Calculated properties

Crystal & Space group & System & Theory & Remark & Result & expt. \\
\hline
monoclinic HfSn$_{2}$S$_{5}$Se & Cm, #8 & uniaxially strained by -4.5% along [001], zero transverse strain & r²SCAN+D3(BJ) & - & computed lowest direct band-gap energy E$_{dir}$ 1.272 eV & - \\
RbSi & P-62m & - & HSE06 & - & computed lowest direct band-gap energy E$_{dir}$ 1.843 eV & - \\
tetragonal Pb$_{4}$S$_{2}$SeTe & P4mm, #99 & - & LDA & - & computed lowest direct band-gap energy E$_{dir}$ 0.333 eV & - \\
trigonal InGa$_{2}$N$_{3}$ & P3m1, #156 & - & SCAN0 & - & computed lowest direct band-gap energy E$_{dir}$ 2.611 eV & - \\
orthorhombic Al$_{4}$CS$_{4}$ & Cmc2$_{1}$, #36 & - & LDA & - & cell volume per atom 19 Å³/atom & - \\
trigonal TaSi$_{5}$C$_{6}$ & P3m1, #156 & - & LDA & - & density of states within about 0.4 eV of the Fermi energy 0.186 states/eV per atom & - \\
monoclinic Mg$_{2}$NiN$_{2}$ & C2/m, #12 & (001) plane strained biaxially by -1.5% & r2SCAN & - & largest Ni–ligand distance in the first coordination shell 1.884 angstrom; perpendicular strain ε$_{⊥}$ along the (001) normal 1.089 % & - \\
orthorhombic disilicon dinitride oxide (Si$_{2}$N$_{2}$O) & Cmc2$_{1}$, #36 & -1% uniaxial strain parallel to [001] & r2SCAN & - & softest optical mode frequency at q = 0 (negative if unstable) 191.3 1/cm; lattice thermal conductivity at 300 K, averaged over x, y and z 94.30 W m-1 K-1; direction-averaged lattice contribution to the thermal conductivity at 300 K with every element isotopically pure 95.93 W m-1 K-1 & - \\
rhombohedral AgPbP & R3m, #160 & - & HSE06 & without LO-TO splitting & ω$_{max}$(Γ) 366 1/cm & - \\
rhombohedral Si$_{4}$As$_{7}$N & R3, #146 & - & PBEsol & - & density of states within about 0.4 eV of the Fermi energy 0.206 states/eV per atom & - \\
tetragonal Y$_{4}$SiGeS$_{2}$ & I$\bar{4}$m2, #119 & - & HSE06 & doubtful: the average over energy may be far from the value at the Fermi level itself, and can even change the other way & density of states within about 0.2 eV of the Fermi energy 0.115 states/eV per atom & - \\
tetragonal LaRh$_{2}$B$_{2}$O & I4/mmm, #139 & - & PBEsol & - & density of states within about 0.2 eV of the Fermi energy 0.359 states/eV per atom & - \\
orthorhombic Mo$_{2}$PtNi & Pmmm, #47 & - & LDA & - & density of states within about 0.2 eV of the Fermi energy 0.846 states/eV per atom; mean carrier speed at the Fermi energy 3.619 10⁵ m/s & - \\
Sc2InN3 & P-3m1 & - & PET-OMAD-S (machine-learned potential) & - & ΔH$_{f}$ -1.3 eV/atom & - \\
trigonal Sn$_{3}$Ge$_{8}$Si & P3m1, #156 & - & PET-MAD-S 1.6 (machine-learned potential) & - & cell volume per atom 26 Å³/atom & - \\
tetragonal NaAlTe$_{2}$ & I$\bar{4}$2d, #122 & at the lattice parameters of AgAlTe$_{2}$ & HSE06 & - & average nearest-neighbor distance ⟨d$_{NN}$⟩ 2.647 angstrom; ⟨d⟩ from the Na site to its 4 NNs 2.884 angstrom & - \\
Ta5NbN10 & Amm2 & - & PET-OMat-S (machine-learned potential) & - & shear sound speed (polycrystalline) 3.282 km/s; θ$_{D}$ from the mean sound velocity 464.4 K & - \\
monoclinic K$_{4}$Pb$_{2}$BiSb$_{3}$ & Cm, #8 & - & vdW-DF2 & - & density of states within about 0.4 eV of the Fermi energy 0.762 states/eV per atom; ΔH$_{mix}$ relative to K$_{2}$PbSb$_{2}$ (Ibam) and K$_{2}$PbBi$_{2}$ (Ibam) 0.348 meV atom⁻¹ & - \\
tetragonal NiCu$_{2}$In & P4/mmm, #123 & - & LDA & - & cell volume per atom 13 Å³/atom & - \\
tetragonal HfTa$_{2}$WO$_{10}$ & P4mm, #99 & shear strain of +5.4% between the [110] and [001] directions & HSE06 & - & computed lowest direct band-gap energy E$_{dir}$ 3.433 eV; total energy per atom referenced to zero strain 3.183 meV atom⁻¹; shear stress component 1.376 GPa & - \\
tetragonal FeNiCu$_{2}$ & I$\bar{4}$m2, #119 & - & MACE-MPA-0 (machine-learned potential) & - & elastic stiffness c44 107.0 GPa; Poisson's ratio (Hill) 0.316; longitudinal wave velocity of the polycrystalline aggregate 5.555 km/s; shear sound speed (polycrystalline) 2.881 km/s; θ$_{D}$ from the mean sound velocity 422.4 K & - \\
orthorhombic Ta$_{3}$Mn & Cmmm, #65 & - & PBEsol & without LO-TO splitting & ω$_{max}$(Γ) 249 1/cm & - \\
tetragonal Mn$_{2}$InGe & I4mm, #107 & - & r²SCAN+rVV10 & - & cell volume per atom 18 Å³/atom & - \\
Pt3Cd & Pm-3m & +0.8% biaxial strain in the (001) plane & GAM & - & softest optical mode frequency at q = 0 (negative if unstable) 117.8 1/cm & - \\
CsRbS & F-43m & - & HSE06 & - & softest optical mode frequency at q = 0 (negative if unstable) 69.99 1/cm & - \\
tetragonal Ti$_{2}$AuH$_{2}$ & I4/mmm, #139 & - & PBEsol+DMFT & - & largest paramagnetic-state d-shell local moment at long times 0.273 Bohr magnetons; largest unscreened (instantaneous) d-shell local moment 1.656 Bohr magnetons; mass enhancement m*/m 1.259 & - \\
orthorhombic BaZn & Cmcm, #63 & - & N12 & - & density of states within about 0.2 eV of the Fermi energy 0.889 states/eV per atom; mean carrier speed at the Fermi energy 2.895 10⁵ m/s & - \\
rhombohedral ordered MgSe$_{0.5}$Te$_{0.5}$ & R$\bar{3}$m, #166 & - & optB88-vdW & - & cell volume per atom 24 Å³/atom & - \\
tetragonal TaPd$_{2}$ & I4/mmm, #139 & - & PET-OMAD-S (machine-learned potential) & - & cell volume per atom 15 Å³/atom & TaPd2 (Immm): volume = 15.36 Å³/atom (diffraction) \\
tetragonal CaPdRhP$_{2}$ & I$\bar{4}$m2, #119 & - & PET-OMat-S (machine-learned potential) & - & Voigt–Reuss–Hill shear modulus 40.02 GPa; polycrystalline Young's modulus (Hill) 108.3 GPa; elastic stiffness c11 174.7 GPa; elastic stiffness c12 83.51 GPa; elastic stiffness c13 98.47 GPa; elastic stiffness c33 207.1 GPa & - \\
D022 VPd$_{3}$ & I4/mmm, #139 & shear strain of +1.5% between the [100] and [001] directions & PBEsol & - & density of states within about 0.2 eV of the Fermi energy 0.834 states/eV per atom; mean carrier speed at the Fermi energy 2.904 10⁵ m/s; DOS spin polarization near E$_{F}$ 20.09 %; maximum local spin moment 0.334 Bohr magnetons; total energy per atom referenced to zero strain 1.255 meV atom⁻¹; shear stress component 1.900 GPa & - \\
tetragonal fluorine (F) & I4/m, #87 & - & rVV10 & without LO-TO splitting & ω$_{max}$(Γ) 927 1/cm & - \\